Calculated properties

When NaHZnSiO4 in P2_12_12_1, orthorhombic (+1.5% equibiaxial strain in (100)) is calculated with DFT (PBEsol), the V/N is 11.8 A^3/atom.

We ran GFN1-xTB (tight binding) on ordered Ge0.75Si0.25 in Cm, monoclinic and found that its V/N is 23.7 A^3/atom.

We ran PET-MAD-S 1.6 (machine-learned potential) on Cd3P2 in P-3m1, trigonal and found that its V/N is 21.4 A^3/atom. Experimentally, Cd3P2 (Pn-3m) has a volume of 22.25 Å³/atom (diffraction).

When ordered Ge0.5Si0.5S2 in I-4, tetragonal (+1% equibiaxial strain in (001)) is calculated with SevenNet-l3i5 (machine-learned potential), the V/N is 24.6 A^3/atom.

We ran DFT (PBEsol) on SrPbTi2O6 in I4mm, tetragonal and found that its V/N is 12.1 A^3/atom.

We ran PW91 on ZrNbN2 in R-3m, rhombohedral and found that its V/N is 11.5 A^3/atom.

When AuInPtSn in F-43m is calculated with DFT (PBE), the V/N is 20.3 A^3/atom.

When HfGeSiN4 in Pm, monoclinic is calculated with DFT (PBEsol), the V/N is 12.7 A^3/atom.

When ordered Ga0.5Al0.5As in P3m1, trigonal (+0.75% equibiaxial strain in (0001)) is calculated with DFT (PBEsol), the V/N is 23.3 A^3/atom.

We ran MACE-MPA-0 (machine-learned potential) on RuFe in Cm, monoclinic (-0.5% equibiaxial strain in (001)) and found that its V/N is 12.7 A^3/atom.

When ordered Ta0.25Nb0.75Se2 in P2/m, monoclinic is calculated with r2SCAN meta-GGA, the V/N is 22.5 A^3/atom.

We ran revPBE+D3(BJ) on orthorhombic tridymite (SiO2) in C222_1, orthorhombic (+3% strain applied along the [010] axis) and found that its V/N is 13.3 A^3/atom. Experiment gives unstrained SiO2 (C2221) a volume of 15.08 Å³/atom (diffraction).

We ran SevenNet-l3i5 (machine-learned potential) on LiAuCl2 in Amm2, orthorhombic (remark: doubtful: it relaxed to a cell whose proportions differ from the given one's by over 8%) and found that its V/N is 24.6 A^3/atom.

When Cs2Pb2Cl3I3 in Pmm2 (at 1.5 GPa) is calculated with DFT (PBE), the V/N is 41.8 A^3/atom.

When In in Im-3m, cubic is calculated with DFT (PBE), the V/N is 27.8 A^3/atom. As measured, In (I4/mmm) has a volume of 26.02 Å³/atom (diffraction).

When WMoS2Se2 in P-6m2, hexagonal (under 8 GPa) is calculated with optB88-vdW, the V/N is 17.8 A^3/atom.

When In3BSb2P2 in Cmm2, orthorhombic (under 3 GPa) is calculated with PET-MAD-S 1.6 (machine-learned potential), the V/N is 24.3 A^3/atom.

When Sn2CTe6 in C222, orthorhombic is calculated with DFT (PBE), the V/N is 44.8 A^3/atom.

We ran DFT-LDA on Ga2InN2Sb in P3m1 and found that its V/N is 17.4 A^3/atom.

We ran DFT-LDA on CoNiGeSi in Pmc2_1, orthorhombic and found that its V/N is 12.0 A^3/atom.

When WRuIrCo in Pmmm, orthorhombic is calculated with DFT (PBEsol), the V/N is 13.2 A^3/atom.

When NbTeF2 in P4/mmm, tetragonal is calculated with WC, the V/N is 22.1 A^3/atom.

We ran PET-MAD-S 1.6 (machine-learned potential) on calcite-type InBO3 in R-3c (-1.5% biaxial strain in the (0001) plane) and found that its V/N is 10.4 A^3/atom. Experiment gives unstrained InBO3 (R-3c) a volume of 10.36 Å³/atom (296 K, diffraction).

When LaCu4Al8 in I4/mmm, tetragonal is calculated with r2SCAN meta-GGA, the V/N is 15.5 A^3/atom.